First-principles data

Calculations on Hf₄AsN₂S in P-6m2, #187 with r2SCAN+SOC yield a ΔHf of -1.53 eV per atom.
Calculations on SnCaCl₄ in C2/m, #12 with OFR2 (remark: doubtful: it includes the strain energy of another functional's geometry) yield a ΔHf of -1.77 eV per atom.
Calculations on tetragonal rutile SnO₂ (+1.2% axial strain in the [001] direction) with PBEsol on HSE06 bands with spin–orbit coupling yield a μn (directional avg., T = 300 K) of 393.4 cm²/(V s), a μe along the stress axis at room temperature of 500.4 cm²/(V s) and a mean electron mobility transverse to the applied stress at room temperature of 339.9 cm²/(V s). In experiments on unstrained SnO2 (rutile, P42/mnm), the electron mobility is 250 cm²/(V s).
With HSE06 hybrid DFT, we obtain for Li₇Sb in P-6m2, #187 a theoretical band gap Eg of 0.00 eV.
Calculations on Sb₂Se₅ in Fdd2, #43 with HSE06 hybrid DFT yield a theoretical band gap Eg of 1.87 eV.
Calculations on orthorhombic SiS2 in Ibam (-1.5% uniaxial strain along [100], other dimensions held) with HSE06+D3 (remark: doubtful: the k-points may have missed a band edge, or a crossing of bands) yield a theoretical band gap Eg of 4.04 eV.
With SevenNet-l3i5 (machine-learned potential), we obtain for InCu₂N in R-3m, #166 a ΔHf of 0.55 eV per atom.
Calculations on Al₂VNb₅ in I4/mmm, #139 with r2SCAN meta-GGA yield a volume of 16.9 Å3/atom.
Calculations on MoNb₂Hf in Immm, #71 with LDA (VWN) yield a density of states N(E) averaged over approximately EF ± 0.2 eV of 1.131 states/eV per atom and an avg. Fermi velocity vF of 4.135 10⁵ m/s.
With SCAN+rVV10, we obtain for SnIn₂MgAs₄ in I-42m, #121 a volume of 27.7 Å3/atom.
With DFT (PBEsol), we obtain for Mg3CdTeS3 in R3m a volume of 25.4 Å3/atom.
With DFT-LDA, we obtain for WV₄ in R-3m, #166 a density of states N(E) averaged over approximately EF ± 0.2 eV of 1.428 states/eV per atom.
Calculations on InRuBa₂O₆ in Fm-3m, #225 with PBEsol+U (remark: not the ground state) yield an electron effective mass m* of 1.41 m₀.
With HSE06 hybrid DFT, we obtain for AlNaTe₂ in P-4m2, #115 a theoretical band gap Eg of 1.86 eV.
With DFT (PBEsol), we obtain for PbMoY in P4/nmm, #129 a volume of 22.5 Å3/atom.
Calculations on Sc₂O₃ in C2/m, #12 (constrained to the Ga₂O₃ lattice) with DFT (PBEsol) (remark: doubtful: a control may not isolate what it is meant to, or may not be quite as described) yield a frequency of the lowest Γ-point optical mode (negative values denote imaginary frequencies) of 134.1 cm⁻¹ and a relative permittivity εr (electronic contribution, averaged over directions) of 4.880. Measurements on unstrained Sc2O3 (Ia-3) find an electronic permittivity of 4 (square of refractive index).
With DFT-LDA, we obtain for SnLiAs in R-3m, #166 (ε_biax = -3% in the (10-10) plane) a volume of 20.3 Å3/atom.
With PET-OMAD-S (machine-learned potential), we obtain for Sn₂Pd in Fm-3m, #225 (+3% [001] uniaxial strain, lateral dimensions fixed) an energy difference ΔE with respect to the unstrained lattice of 6.633 meV per atom and a stress along the uniaxial loading direction (positive for tension) of 3.056 GPa.
Calculations on In₂Ti₆N in P-3m1, #164 (constrained to the Ti₆Al₂N lattice) with HSE12s yield a theoretical band gap Eg of 0.00 eV.
With HISS+SOC, we obtain for NbMg₂N₃ in C2/c, #15 a theoretical minimum direct band gap of 3.544 eV.
Calculations on Au3In in I4/mmm with DFT (PBEsol) yield a ΔHf of -0.13 eV per atom.
With HSE06 hybrid DFT, we obtain for TiIr7 in Fm-3m (-1% biaxial strain in the (001) plane) (remark: without LO-TO splitting) an ω_max(Γ) of 226 cm⁻¹.
With MACE-MPA-0 (machine-learned potential), we obtain for Hf2Ti3Mn in R-3m a Voigt–Reuss–Hill shear modulus of 49.24 GPa, an aggregate Young's modulus Y (VRH) of 132.5 GPa, a single-crystal elastic constant C11 of 208.7 GPa, a single-crystal elastic constant C12 of 87.72 GPa, a single-crystal elastic constant C13 of 119.7 GPa and a single-crystal elastic constant C33 of 219.9 GPa.
Calculations on AlOs₆Si in P4/mmm, #123 with HSE06 hybrid DFT yield a theoretical band gap Eg of 0.00 eV.
With r2SCAN meta-GGA, we obtain for WScN₃ in R3c, #161 an electron effective mass m* of 0.60 m₀.
Calculations on Sr2CaZn2P4 in C2/m with DFT (PBEsol) yield a bulk modulus B of 61 GPa.
With rev-vdW-DF2, we obtain for HfTe in P-6m2, #187 (at a pressure of 4 GPa) a density of states N(E) averaged over approximately EF ± 0.2 eV of 0.120 states/eV per atom.
With vdW-DF-C09, we obtain for GeSe in Cmcm, #63 a volume of 25.9 Å3/atom. Experimentally, GeSe (Pnma) has a volume of 22.57 Å³/atom (diffraction).
With MS0, we obtain for Sc3SbSe2 in Immm (at 0.5 GPa) a volume of 22.0 Å3/atom.
With MACE-MPA-0 (machine-learned potential), we obtain for AlYO₂S in P4mm, #99 a Voigt–Reuss–Hill shear modulus of 71.01 GPa, an aggregate Young's modulus Y (VRH) of 179.1 GPa, a single-crystal elastic constant C11 of 249.7 GPa, a single-crystal elastic constant C12 of 102.5 GPa, a single-crystal elastic constant C13 of 62.89 GPa and a single-crystal elastic constant C33 of 190.2 GPa.
With N12, we obtain for YCsSe₂ in R3m, #160 a volume of 31.7 Å3/atom.
With HSE06 hybrid DFT, we obtain for CdHg2ZnTe4 in P-4m2 (+2% biaxial strain in the (110) plane, other dimensions held) a frequency of the lowest Γ-point optical mode (negative values denote imaginary frequencies) of 25.40 cm⁻¹.